Computed values

Calculations on lithium iron orthosilicate in P-42c with r2SCAN+U yield a volume per atom of 10.1 Å^3/atom. In the lab, Li2FeSiO4 (Pmn21) shows a volume of 10.44 Å³/atom (diffraction).